First-principles data

formula	symmetry	case	functional	remark	result	experiment
rhombohedral Au4AgCuAl2	R-3m	-	vdW-DF3-opt1	-	near-Fermi-level density of states (DOS, window half-width ≈ 0.2 eV) 0.258 states/eV per atom	-
3R-MoSe2	-	-2% strain applied along the [0001] axis	LAK	-	electron band mass 0.58 m_e	MoSe2 (P63/mmc): electron mass 0.8 m_e (monolayer)
trigonal ordered Sr0.25Ca0.75Ag	P3m1	-	HISS	-	atomic volume 34.0 Å3/atom	-
Ni5GeAs	P4/mmm	-	DFT (PBEsol)	without LO-TO splitting	highest Γ-point phonon frequency 309 cm^-1	-
NaAg2InCl6	R3	-	DD-PBE0	-	calculated minimum vertical band gap 4.092 eV	-
trigonal HfTi2SnS8	P3m1	external pressure of 3 GPa	r2SCAN+D3(BJ)	-	atomic volume 19.8 Å3/atom	-
tetragonal AgAlSiSe4	I-4	-	SevenNet-0 (machine-learned potential)	-	stiffness matrix element C44 22.19 GPa; Poisson's ratio (Voigt–Reuss–Hill average) 0.293; longitudinal wave velocity of the polycrystalline aggregate 3.499 km s⁻¹; S-wave velocity of the polycrystalline material 1.893 km s⁻¹; Θ_D (elastic) 213.4 K	-
orthorhombic VPdSi	Pnma	-	DFT (PBEsol)	-	density ρ 7.539 g/cc; mean distance to the closest neighbouring atom 2.405 Å; unit-cell edge length a 6.056 Å; b-axis lattice constant 3.728 Å; cell parameter along the c axis 7.237 Å; ⟨d_NN⟩ (V site, 15-fold coordination) 2.864 Å	-
trigonal LaNiO6Br	P312	↑↑↓	HSE06 hybrid DFT	-	maximum spin magnetic moment on a single atom 1.683 μ_B	-
YAl2B5N8	P3m1	-	r2SCAN+D3(BJ)-ATM	-	near-Fermi-level density of states (DOS, window half-width ≈ 0.4 eV) 0.080 states/eV per atom	-
trigonal Sc3UCo6Ge2	P3m1	+1% (0001) biaxial strain	r2SCAN meta-GGA	-	atomic volume 14.1 Å3/atom	-
rhombohedral SrBi2O4	R-3m	-	DFT-LDA	-	stiffness matrix element C33 85.49 GPa; stiffness matrix element C44 10.59 GPa; Poisson's ratio (Voigt–Reuss–Hill average) 0.411	-
orthorhombic Li7Cu	Cmmm	-	HISS	-	atomic volume 18.7 Å3/atom	-
LaMn2SiN	Cmcm	-	r2SCAN meta-GGA	-	formation energy from the elements -0.92 eV atom⁻¹	-
MnB4	Immm	+1% biaxial strain in the (001) plane	OFR2	-	total magnetic moment per atom 0.12 μ_B/atom	-
hexagonal Sc2Hf3Fe	P63/mmc	-	SOGGA	-	near-Fermi-level density of states (DOS, window half-width ≈ 0.4 eV) 1.445 states/eV per atom	-
triclinic C6H12Se2	P-1	external pressure of 1 GPa	HSE06+D3	-	unit-cell edge length a 4.354 Å; b-axis lattice constant 9.325 Å; cell parameter along the c axis 10.73 Å; density ρ 2.055 g/cc; mean distance to the closest neighbouring atom 1.184 Å; min. C–1NN distance 1.088 Å	-
tetragonal Ca2MoO5	I4mm	-	MACE-MPA-0+D3(BJ) (machine-learned potential)	-	lowest zone-center optical phonon frequency (negative if imaginary) -139.5 cm^-1	-
cubic ordered Cd0.5Zn0.5Pd	Fm-3m	-	optB88-vdW	-	calculated band gap 0.00 eV	-
tetragonal La2Y2Ge2O	I4/mmm	-	mBEEF	doubtful: it includes the strain energy of another functional's geometry	formation energy from the elements -1.50 eV atom⁻¹	-
tetragonal ordered Ba0.5Sr0.5HfO3	P4/mmm	-	mBJ	-	electron band mass 0.55 m_e	-
rhombohedral ZnAl2SnO6	R3	-	MACE-MPA-0 (machine-learned potential)	-	bulk modulus B 183 GPa	-
TiNbSb	P4/nmm	-	vdW-DF3-opt1	doubtful: it includes the strain energy of another functional's geometry	formation energy from the elements -0.32 eV atom⁻¹	-
rhombohedral HgGeO3	R-3c	-	r2SCAN meta-GGA	-	harmonic average of the effective mass of holes over crystal directions 1.984 m_e	-
hexagonal CaCo5	P6/mmm	applied [11-20]–[1-100] shear of +3.6%	DFT (PBEsol)	-	mean distance to the closest neighbouring atom 2.454 Å; min. Ca–1NN distance 2.789 Å; maximum distance from Ca to its first-shell neighbors 3.142 Å	-
monoclinic ordered WVS2.5Te1.5	Pm	-2.25% biaxial strain in (100), no Poisson relaxation	OFR2	-	calculated band gap 0.00 eV	-
tetragonal V2Al	I4/mcm	-	HSE06 hybrid DFT	doubtful	atomic volume 14.1 Å3/atom	-
orthorhombic ordered ScTe0.75Se0.25	Cmmm	Imma chemical order, 42% hetero-pairs	WC	-	near-Fermi-level density of states (DOS, window half-width ≈ 0.4 eV) 0.646 states/eV per atom	-
CsPbBr3	Cmcm	+1% uniaxial strain along [100]	DFT (PBEsol)	-	atomic volume 37.2 Å3/atom	unstrained CsPbBr3 (Pnma): volume 39.83 Å³/atom (diffraction)
tetragonal TiZr2Cu	P4mm	-	DFT-LDA	-	atomic volume 17.5 Å3/atom	-
tetragonal BaLaTi2N5	P4/mmm	+1.5% strain along [001], no Poisson relaxation	DFT (PBEsol)	-	near-Fermi-level density of states (DOS, window half-width ≈ 0.2 eV) 0.604 states/eV per atom; energy difference ΔE with respect to the unstrained lattice 1.890 meV/atom; σ_uniaxial (tensile > 0) 3.358 GPa	-
tetragonal NdScSb	I4/mmm	-	HSE06 hybrid DFT	-	near-Fermi-level density of states (DOS, window half-width ≈ 0.2 eV) 0.385 states/eV per atom; spin polarization ratio near the Fermi energy 63.43 %; maximum spin magnetic moment on a single atom 3.395 μ_B	-